crystal; symmetry; system; expt.; theory; remark; result
Lu₆TeSSe; Cm; -; -; mBEEF; -; theoretical E_g 0.00 eV
Al₄Cu₃Pt; Im-3m; -; -; HISS; -; bulk modulus B 149 GPa
Sn₂BO₃Br; P321; -; -; MACE-MPA-0 (machine-learned potential); -; "c44 10.76 GPa; polycrystalline Poisson's ratio ν (Hill average) 0.308; longitudinal sound speed in the polycrystalline material 3.228 km/s; speed of sound (shear waves, polycrystal) 1.700 km/s; θ_D from elastic constants 210.0 K"
cubic spinel germanium nitride; -; -; -; PBEsol+D3; -; V/N 9.9 Å^3/atom
NiScNO; Pmmm; -; -; r2SCAN-L; -; magnetic moment 0.00 Bohr magnetons per atom
In4AsSb3; R3m; -; -; DFT-PBEsol; -; V/N 33.0 Å^3/atom
vanadium monoxide; P-62m; -; VO (Fm-3m): volume 8.57 Å³/atom (diffraction); DFT-PBEsol; doubtful; V/N 9.4 Å^3/atom
Zn₄Au₅Ge; P4/mmm; -; -; mBEEF; doubtful: it includes the strain energy of another functional's geometry; formation energy from the elements -0.17 eV/atom
AgRuF₆; P-31c; at 10 GPa; -; SevenNet-0 (machine-learned potential); -; V/N 12.1 Å^3/atom
lithium chromium oxide; C2/m; -; LiCrO2 (R-3m): ordered moment 2.68 μB (for Cr, neutron diffraction); SCAN; -; largest on-site spin moment 2.752 μ_B
ZrHf₃As₄O₂; Amm2; -; -; DFT-PBEsol; -; V/N 27.1 Å^3/atom
ScWN3; Pmc21; -; -; DFT-r2SCAN; -; conduction-band effective mass 0.59 m0
Sc₂MgSiO₆; R-3; -; -; DSH; -; theoretical smallest direct gap 8.086 eV
TiCoRuNb; F-43m; -; -; DFT-PBEsol; not the ground state; V/N 14.2 Å^3/atom
zinc aluminum selenide; R-3m; +1% biaxial strain in the (0001) plane; unstrained ZnAl2Se4 (chalcopyrite type, I-4): density 4.37 g/cm³; HSE06+D3; -; "unit cell dimension a 3.879 Å; lattice constant c 38.57 Å; D_calc 4.314 g/cc; average nearest-neighbor distance 2.390 Å; min. Al–1NN distance 2.293 Å; d_max from Al to its first coordination shell 2.471 Å"
CuPdV₃; I4mm; -; -; DFT (LDA); -; average DOS within approximately ±0.2 eV of the Fermi level 0.913 states/eV per atom